Computed values

compound  symmetry  system  theory  remark  result  measured
SrNi9P5  P6_3/mmc  -  DFT-PBE  -  a 6.500 Å; lattice parameter c 10.78 Å  -
C15 HfW2  Fd-3m  +3% uniaxial strain along [111]  DFT-PBE  -  a 7.653 Å; density 16.20 g cm⁻³; average distance from each atom to its closest neighbor 2.838 Å; shortest bond length from Hf to its first coordination sphere 3.136 Å; d_max from Hf to its first coordination shell 3.394 Å; average transverse strain -0.828 %  unstrained HfW2 (Cu2Mg type, Fd-3m): density 17.03 g/cm³; unstrained HfW2 (Fd-3m): a = 7.591 Å (diffraction)
Pt3Ag  Pm-3m  on the lattice of Pt3Zn  DFT-PBEsol  -  bulk elastic modulus 313 GPa  -
monoclinic Cr3Se4  -  +1% uniaxial strain along [010]  DFT (LDA)  -  total magnetic moment per atom 1.35 μB/atom  -
PbSiAs2  R3m  -  PBE+D3(BJ)  -  ΔEf 0.16 eV/atom  -
Mo6CoPt  Pm-3  -  DFT-PBE  -  electronic density of states near the Fermi level (within about 0.2 eV) 1.104 states/eV per atom; spin polarization near the Fermi level -21.90 %; largest atomic spin magnetic moment 1.167 μB  -
Be2Zn2SeSTe2  P3m1  -  DFT-PBEsol  -  directionally averaged hole effective mass (harmonic mean) 0.296 m0  -
Y3In2Al3N8  Cm  -0.8% biaxial strain in the (001) plane  PW91  doubtful  directionally averaged hole effective mass (harmonic mean) 0.730 m0  -
ordered Ta0.4Nb0.6N  Cm  +2% biaxial strain in the (001) plane  PET-MAD-S 1.6 (machine-learned potential)  -  E_strain 16.12 meV atom⁻¹; average in-plane normal stress (+ tensile, − compressive) 11.74 GPa  -
SrAl4  I4/mmm  +3% uniaxial strain along [001]  PBE+D3(BJ)  -  atomic volume 21.9 A^3/atom  -
LaAgSe2  P212121  -  PET-OMat-S+D3(BJ) (machine-learned potential)  without LO-TO splitting  highest optical phonon frequency at Γ 213 1/cm  -
Ti4Ge3C  P-43m  -  PET-MAD-S 1.6 (machine-learned potential)  doubtful: the cell is unstable against strain in DFT  second-order elastic constant C11 75.17 GPa; second-order elastic constant C12 81.35 GPa; second-order elastic constant C44 -78.83 GPa  -
Ge4SSe7  -  sheet  DFT-r2SCAN  doubtful  electronic density of states near the Fermi level (within about 0.2 eV) 0.102 states/eV per atom  -
SeS2  C2  -  PBE0  -  calculated Eg 2.85 eV  -
Ag3Bi2SbSe6  P-3m1  +1.2% shear strain between [1-100] and [0001]  DFT-PBE  -  E_strain 0.205 meV atom⁻¹; shearing stress (τ) 0.226 GPa  -
WReSe4  P-6m2  -  SCAN  doubtful: it includes the strain energy of another functional's geometry  ΔEf -0.26 eV/atom  -
chalcopyrite MgSiP2  I-42d  -  DFT (LDA)  -  electron effective mass m* 0.34 m0  -
Ga3SbS4  I4/mmm  -  DFT-r2SCAN  -  atomic volume 19.7 A^3/atom  -
Heusler MgNi2In  -  +1.5% biaxial strain in the (001) plane, other dimensions held  DFT-PBE  -  electronic density of states at the Fermi level N(EF) 0.618 states/eV per atom; average Fermi velocity 5.755 10⁵ m/s; E_strain 4.224 meV atom⁻¹; average in-plane normal stress (+ tensile, − compressive) 3.210 GPa  -
GaSe  -  nanosheet, -1.2% biaxial strain in its plane  DFT-PBE  -  electron affinity 3.79 eV  -
Pt2CuIn  P4/mmm  -2% uniaxial strain along [100]  PW91  -  electronic density of states near the Fermi level (within about 0.2 eV) 0.278 states/eV per atom  -
ordered Si0.5Ge0.5  P3m1  +2% biaxial strain in the (10-10) plane, other dimensions held  DFT-r2SCAN  -  calculated Eg (direct) 0.901 eV  -
HfW4C5  R-3m  on the lattice of HfTa4C5  DFT-PBEsol  -  average distance from each atom to its closest neighbor 2.212 Å; mean distance between the tungsten site and the 6 closest atoms 2.218 Å  -
CSi7  Amm2  +1% uniaxial strain along [010]  DFT-PBEsol  -  electronic density of states near the Fermi level (within about 0.2 eV) 0.114 states/eV per atom; E_strain 0.945 meV atom⁻¹; tension-positive uniaxial stress 1.717 GPa  -
Sr2HfTiO6  P4/mmm  at 5 GPa  DFT-PBEsol  -  a 3.980 Å; lattice parameter c 7.893 Å; density 6.610 g cm⁻³; average distance from each atom to its closest neighbor 2.112 Å; shortest bond length from Ti to its first coordination sphere 1.898 Å; d_max from Ti to its first coordination shell 1.990 Å  -
HfTa2NbO8  Imm2  -3% uniaxial strain along [010]  DFT-r2SCAN  -  d_max from Ta to its first coordination shell 2.097 Å; average transverse strain 0.776 %  -
CuNi3  Pm-3m  at 6 GPa  DFT-r2SCAN  -  atomic volume 10.4 A^3/atom  -
Ni3Al4  C2/m  +1.5% shear strain between [001] and [010]  DFT-PBEsol  -  electronic density of states near the Fermi level (within about 0.2 eV) 0.492 states/eV per atom; E_strain 0.463 meV atom⁻¹; shearing stress (τ) 0.700 GPa  -
Zn3SSeTe  P3m1  -  HSE06@PBE  -  calculated Eg 1.19 eV  -
cubic BaZrO3  Pm-3m  -  DFT (LDA)  without LO-TO splitting  highest optical phonon frequency at Γ 523 1/cm  highest zone-centre phonon 520 cm⁻¹ (cubic perovskite, ceramic, IR spectroscopy)
InGa2P3  I-4m2  +2.25% biaxial strain in the (110) plane, other dimensions held  PBE+D3  -  calculated Eg (direct) 1.014 eV  -
1T-SnS2  -  -0.8% biaxial strain in the (0001) plane  DFT (LDA)  -  directionally averaged hole effective mass (harmonic mean) 0.875 m0; E_strain 1.334 meV atom⁻¹; average in-plane normal stress (+ tensile, − compressive) -1.216 GPa  -